DFT results

Q: What does DFT (PBE) give for MgTe [P6_3mc]?
A: The calculated bandgap energy is 2.34 eV.
When MgTe (F-43m) is measured, the band gap is 3.6 eV.

Q: What does DFT (PBEsol) give for Sc2O3 [Ia-3] (on the lattice of Lu2O3) (remark: without LO-TO splitting)?
A: The highest phonon wavenumber at q = 0 (without LO–TO splitting) is 530 cm^-1.
Experiment gives unstrained Sc2O3 (Ia-3) a highest zone-centre phonon of 669 cm⁻¹ (powder, Raman).

Task: estimate the r2SCAN meta-GGA result for SnZnO2 [P-6m2].
Answer: E_f -0.91 eV atom⁻¹

Q: What does HSE06@PBE give for ordered W0.5Mo0.5S2 [P-6m2] (+1% equibiaxial strain in (0001))?
A: The calculated bandgap energy is 1.27 eV.
Measurements on unstrained W0.5Mo0.5S2 (alloy, P63/mmc) find a band gap of 1.4 eV (photoluminescence at ambient conditions).

Q: What does r2SCAN meta-GGA give for Ni2InBi [Pmn2_1] (+3.6% [010] uniaxial strain, lateral dimensions fixed)?
A: The density of states N(E) averaged over approximately EF ± 0.2 eV is 0.599 states/eV per atom.

Q: What does PBE0@PBE give for InAlS3 [R3c] (+1% equibiaxial strain in (0001))?
A: The calculated lowest direct bandgap is 3.353 eV.

Q: What does DFT (PBEsol) give for EuFe2As2 [I4/mmm]?
A: The density ρ is 8.578 g/cm3, the avg. NN distance rNN is 2.451 Å, the a-axis lattice constant is 3.931 Å, the length of lattice vector c is 10.36 Å and the mean distance d_avg of the 16 nearest atoms from the Eu site is 3.188 Å.
In experiments on it, a = 3.906, c = 12.125 Å (diffraction).

Task: estimate the PET-OMAD-S (machine-learned potential) result for ordered Ge1.5Si1.5N4 [P31c].
Answer: E_f -0.73 eV atom⁻¹

Q: What does r2SCAN meta-GGA give for Cu2CdGeO4 [P-3m1] (in the unit cell of Cu2PbGeO4)?
A: The net spin moment is 0.09 μ_B/atom.

Task: estimate the DFT (PBEsol) result for Y2MnFeO6 [P-6m2] (at 4 GPa) (remark: not the ground state).
Answer: density of states N(E) averaged over approximately EF ± 0.2 eV 0.310 states/eV per atom, spin polarization near EF 20.74 % and max. atomic spin moment ms 3.062 μB

Q: What does DFT (PBE) give for Pb2HfTiO6 [P4/mmm]?
A: The a-axis lattice constant is 4.082 Å, the length of lattice vector c is 8.077 Å, the density ρ is 9.092 g/cm3 and the avg. NN distance rNN is 2.159 Å.

Q: What does GFN1-xTB (tight binding) give for In2GaP3 [P3m1] (uniaxial [0001] strain of +1.5%)?
A: The elastic strain energy is 1.799 meV per atom and the uniaxial stress (tension positive) is 1.560 GPa.

Task: estimate the HSE06 hybrid DFT result for InGaPSb [Pmm2] (remark: doubtful: the step to a band edge, which was taken from another method's bands, may not hold here).
Answer: calculated bandgap energy 0.00 eV

Task: estimate the PBE+D4 result for a two-dimensional crystal of GaSe.
Answer: IP 5.85 eV

Task: estimate the DFT (PBE) result for InAlO3 [Cc] (+3% [010] uniaxial strain, lateral dimensions fixed) (remark: doubtful).
Answer: mh* (harmonic average over directions) 9.181 mₑ

Q: What does rigid-ion Morse (force field) give for TiSiO4 [P2] (uniaxial [010] strain of +0.75%)?
A: The elastic strain energy is 0.112 meV per atom and the uniaxial stress (tension positive) is 0.298 GPa.